Calculated properties

1. RhGe (space group #62): DFT-LDA E<sub>f</sub> -0.59 eV/atom; vs measured: formation enthalpy = -113.8 kJ/mol (direct synthesis calorimetry)
2. Be<sub>2</sub>C (space group #225): r2SCAN+rVV10 E<sub>f</sub> -0.30 eV/atom; vs measured: formation enthalpy = -28 kcal/mol (cubic)
3. K<sub>2</sub>Ag<sub>2</sub>SnTe<sub>4</sub> (space group #42): r2SCAN+rVV10 shear modulus 13 GPa, Young modulus 34 GPa
4. Ce<sub>3</sub>Co<sub>2</sub>Si<sub>4</sub> (space group #12): r2SCAN meta-GGA E<sub>f</sub> -0.68 eV/atom
5. LiGaSe<sub>2</sub>(010) slab (space group #33): r2SCAN meta-GGA surface energy σ 0.41 J m-2
6. Li<sub>2</sub>Sn<sub>2</sub>Se<sub>3</sub> (space group #14): the study of doping limits (r2SCAN+rVV10, against HSE06's band edges) n-type doping limit below the conduction band minimum 0.603 eV
7. ScRh<sub>4</sub>In<sub>3</sub> (space group #139): r2SCAN meta-GGA magnetization M 0.00 μ_B/atom
8. BeSnAsP (space group #9), cadmium atom occupying a tin lattice site: r2SCAN, against HSE06's band edges depth ΔE of the deepest defect level from the closer of E<sub>c</sub> and E<sub>v</sub> 0.24 eV
9. Ga1 Pd2 Sm1 (space group Pnma), (101) face: r2SCAN meta-GGA (remark: on (101), S next to Ga and Sm, H to Pd and Sm) r2SCAN energy of H<sub>2</sub>S fragments coadsorbed on neighboring sites -1.74 eV
10. Ho<sub>2</sub>Ta<sub>3</sub>Ge<sub>4</sub> (space group #14): r2SCAN meta-GGA bulk modulus K 148 GPa
11. Ni<sub>2</sub>GaO<sub>4</sub>(311) slab (space group #227), slab: large: r2SCAN meta-GGA ΔE_F* (r2SCAN) -0.274 eV
12. DyCuOSe (space group #129): HSE06 hybrid DFT average volume per atom 16.4 Å^3/atom
13. zinc-blende HgSe (space group F-43m): r2SCAN+rVV10 shear modulus 12 GPa, Young modulus 35 GPa; vs measured: shear modulus = 14.8 GPa (isotropic average of measured elastic constants)
14. Cd<sub>7</sub>ZnTe<sub>8</sub> (space group #216): r2SCANh magnetization M 0.00 μ_B/atom
15. KAuO (space group I4/mmm): r2SCAN meta-GGA bulk modulus K 35 GPa
16. pre-perovskite PbTiO<sub>3</sub>, scandium atom occupying a titanium lattice site: r2SCAN, against HSE06's band edges donor level below the CBM 2.80 eV, acceptor ionisation energy (E<sub>A</sub> − E<sub>V</sub>) 0.73 eV, depth ΔE of the deepest defect level from the closer of E<sub>c</sub> and E<sub>v</sub> 0.73 eV
17. Pb3Te2Br2 (space group R-3m): r2SCAN+rVV10 calculated band gap 1.54 eV
18. SrPd<sub>3</sub>In<sub>2</sub>(21-32) slab (space group #191): r2SCAN meta-GGA surface energy σ 1.07 J m-2
19. Hf<sub>3</sub>Zr<sub>6</sub>O (space group #36): r2SCAN meta-GGA ρ 8.66 g/cm3, E<sub>hull</sub> (compound itself excluded from the hull) 27 meV atom⁻¹, cohesive energy 6.20 eV/atom, N(E<sub>F</sub>) 0.54 per eV per atom
20. Cr2P5O16 (space group P2/c): r2SCAN meta-GGA (remark: the magnetic order is undecided) site magnetic moment (max.) 2.07 μB, net magnetization 0.19 T, energy of the lowest non-ferromagnetic order relative to the ferromagnetic state 0.0 meV per magnetic atom
21. Mg<sub>3</sub>Pt<sub>3</sub>Zn<sub>2</sub> (space group #193): r2SCAN meta-GGA E<sub>f</sub> -0.66 eV/atom
22. TlCuHfS<sub>3</sub> (space group #63): r2SCAN+rVV10 E<sub>f</sub> -1.18 eV/atom
23. alpha-Sr<sub>2</sub>Cu(BO<sub>3</sub>)<sub>2</sub>: HSE06 hybrid DFT calculated minimum direct band gap 4.32 eV
24. CaTi<sub>3</sub>N(111) slab (space group #123): r2SCAN meta-GGA surface energy σ 0.76 J m-2